MnMoP2 [No. 187] (at 3 GPa) was studied in SCAN, where its total magnetic moment per atom equals 0.00 μB per atom.
Ba3Cd2As4 [No. 12] (+1% biaxial (100) strain at constant perpendicular cell length) was studied in CHGNet 0.3.0+D3(BJ) (machine-learned potential), where its energy relative to the unstrained structure equals 1.199 meV/atom and its average in-plane stress (tensile positive) equals 0.638 GPa.
Within DFT (PBEsol), AgSrLaTeO6 [No. 216] is found to have a ΔHf of -1.87 eV per atom.
YAuAs2 [No. 129] was studied in DFT (PBE), where its average DOS within approximately ±0.2 eV of the Fermi level equals 0.323 states/eV per atom.
Within DFT (PBE), Ca3PbF8 [No. 123] is found to have a ΘD (elastic) of 364.4 K.
dysprosium oxide telluride (Dy2O2Te) [No. 139] (+1.5% biaxial (001) strain at constant perpendicular cell length) was studied in DFT (PBE), where its total magnetic moment per atom equals 1.98 μB per atom.
Within DFT (PBE), ordered PbHf0.5Ti0.5O3 [No. 99] ((100) biaxial strain, ε = -0.75%) is found to have a ρ of 8.898 g/cc, an average nearest-neighbor distance of 2.058 Å, a distance from oxygen to the closest atom in its first coordination shell of 1.764 Å, a d_max from O to its first coordination shell of 2.082 Å and a strain perpendicular to the (100) plane of 0.487 %.
KLi6BiO6 [R-3m] (+1% uniaxial strain along [1-100]) was studied in HSE06@PBE, where its calculated Eg equals 2.95 eV.
Within DFT (PBEsol), Nb2Cr2CN [No. 99] (uniaxially strained by +1.5% along [100]) is found to have a calculated Eg of 0.00 eV.
A two-dimensional crystal of ordered Hg0.5Zn0.5Cl2 (uniaxial strain of +1.5% in the sheet plane, transverse to the shortest primitive vector) was studied in DFT (PBE), where its energy relative to the unstrained structure equals 0.417 meV/atom and its σ2D (uniaxial, tensile positive) equals 0.134 N/m.
LiTi2O4 spinel was studied in DFT (PBEsol), where its atomic volume equals 10.4 Å³/atom. When it is measured, the volume is 10.55 Å³/atom (diffraction).
K2AgFeH6 [No. 123] was studied in DFT (PBEsol), where its atomic volume equals 11.5 Å³/atom.